DFT results

alpha-USi2
functional: PET-OMat (a learned potential that was trained on PBE), at its own relaxed structure and not DFT's
volume per atom: 17.9 Å³ per atom
measured: volume = 18.14 Å³/atom (diffraction)

bcc Rb
functional: LAK
volume per atom: 90.2 Å³ per atom
measured: volume = 88.56 Å³/atom (90 K, diffraction)